{"compound": "Be", "space_group": "P63/mmc", "measured": "resistivity 3.13 μΩ cm (α, hcp, in the basal plane, 298 K)", "method": "DFT (r2SCAN)", "remark": "doubtful", "ρ_ph(300 K) in the ab plane [μΩ cm]": 2.838}
{"compound": "B1 lead monoselenide", "system": "+0.75% equibiaxial strain in (001)", "measured": "unstrained PbSe (Fm-3m): hole mass 0.34 m_e (300 K)", "method": "DFT-PBE", "harmonic mean of the directional hole effective masses [m_e]": 0.118, "strain energy per atom [meV/atom]": 1.275, "half-trace of the in-plane stress tensor (compression negative) [GPa]": 0.892}
{"compound": "bismuth oxyselenide (Bi₂O₂Se)", "space_group": "I4/mmm", "system": "(001) plane strained biaxially by +2.25%, remaining dimensions unchanged", "measured": "unstrained Bi2O2Se (I4/mmm): hole mass 2.41 m_e (single crystal, longitudinal, ARPES)", "method": "DFT (r2SCAN)", "harmonic mean of the directional hole effective masses [m_e]": 0.521}
{"compound": "VAl2", "space_group": "P6/mmm", "method": "DFT-PBE", "electronic density of states near the Fermi level (within about 0.2 eV) [states/eV per atom]": 0.968, "Fermi-surface average of v_F [10⁵ m/s]": 2.307}
{"compound": "MoHfC2", "space_group": "P-3m1", "method": "DFT-PBEsol", "remark": "without LO-TO splitting", "ω_max(Γ) [1/cm]": 628}
{"compound": "beta-lithium aluminide", "system": "+2% uniaxial strain parallel to [110]", "method": "PBE+D3(BJ)", "average volume per atom [Å³ per atom]": 15.4}
{"compound": "Os₂RuTi₃", "space_group": "P3̄m1", "method": "TPSS", "E_f [eV atom⁻¹]": -0.75}
{"compound": "cadmium(II) telluride (CdTe)", "system": "-0.5% equibiaxial strain in (001)", "measured": "unstrained CdTe (zincblende, F-43m): hole mass 0.63 m_e (300 K)", "method": "DFT-PBE", "harmonic mean of the directional hole effective masses [m_e]": 0.139, "strain energy per atom [meV/atom]": 0.262, "half-trace of the in-plane stress tensor (compression negative) [GPa]": -0.194}
{"compound": "PtRh", "space_group": "P4/mmm", "method": "DFT-PBEsol", "average volume per atom [Å³ per atom]": 14.2}
{"compound": "AgIn", "space_group": "P-6m2", "method": "DFT-PBEsol", "remark": "without LO-TO splitting", "ω_max(Γ) [1/cm]": 159}
{"compound": "C15 TaV₂", "space_group": "Fd3̄m", "method": "optB88-vdW", "electronic density of states near the Fermi level (within about 0.2 eV) [states/eV per atom]": 1.218}
{"compound": "NaCl-type calcium monosulfide", "system": "-0.8% equibiaxial strain in (111)", "measured": "unstrained CaS (NaCl structure, Fm-3m): smallest direct gap 5.34 eV (2 K, at X)", "method": "PBE0@PBE", "computed smallest direct gap [eV]": 5.058}
{"compound": "BaMg₂Sb₂", "space_group": "P3̄m1", "system": "under 1.5 GPa", "method": "LDA (VWN)", "harmonic mean of the directional hole effective masses [m_e]": 0.225}
{"compound": "palladium ditelluride (PdTe₂)", "space_group": "P3̄m1", "system": "under 0.5 GPa", "measured": "PdTe2 (P-3m1) at ambient pressure: volume 23.90 Å³/atom (113 K, diffraction)", "method": "DFT-PBE", "average volume per atom [Å³ per atom]": 25.2}
{"compound": "distrontium nitride (Sr₂N)", "space_group": "R3̄m", "system": "at the lattice parameters of Ca₂N", "method": "PET-OMAD-S (machine-learned potential)", "C11 [GPa]": 96.79, "C12 [GPa]": 45.54, "C13 [GPa]": 6.02, "C33 [GPa]": 3.58, "C44 [GPa]": -2.65}
{"compound": "Mo3Cu", "space_group": "Pm-3m", "method": "WC", "electronic density of states near the Fermi level (within about 0.2 eV) [states/eV per atom]": 0.577, "Fermi-surface average of v_F [10⁵ m/s]": 6.252}
{"compound": "CuAl", "space_group": "P2/m", "measured": "CuAl (C2/m): volume 14.03 Å³/atom (diffraction)", "method": "DFT (LDA)", "average volume per atom [Å³ per atom]": 12.8}
{"compound": "rock-salt rubidium fluoride", "measured": "band gap 10.3 eV (rock salt, mostly low-temperature values)", "method": "GW (G₀W₀@PBE)", "computed bandgap energy [eV]": 9.00}
{"compound": "Ca3Al2Si2", "space_group": "Immm", "method": "MACE-MPA-0 (machine-learned potential)", "E_f [eV atom⁻¹]": -0.44}
{"compound": "ordered HgTe₀.₅S₀.₅", "space_group": "P4̄m2", "method": "DFT (r2SCAN)", "average volume per atom [Å³ per atom]": 30.7}
{"compound": "Li3Ca", "space_group": "Pm-3m", "method": "DFT-PBEsol", "average volume per atom [Å³ per atom]": 26.6}
{"compound": "AgCuSn2", "space_group": "P-3m1", "method": "DFT (r2SCAN)", "remark": "doubtful: it includes the strain energy of another functional's geometry", "E_f [eV atom⁻¹]": 0.05}
{"compound": "Cs2TeI6", "space_group": "Fm-3m", "method": "SevenNet-0 (machine-learned potential)", "average volume per atom [Å³ per atom]": 48.9}
{"compound": "AlN₃Sc₂", "space_group": "P3̄m1", "system": "(101̄0) plane strained biaxially by +3%, remaining dimensions unchanged", "method": "DFT-PBEsol", "strain energy per atom [meV/atom]": 29.50, "half-trace of the in-plane stress tensor (compression negative) [GPa]": 14.65}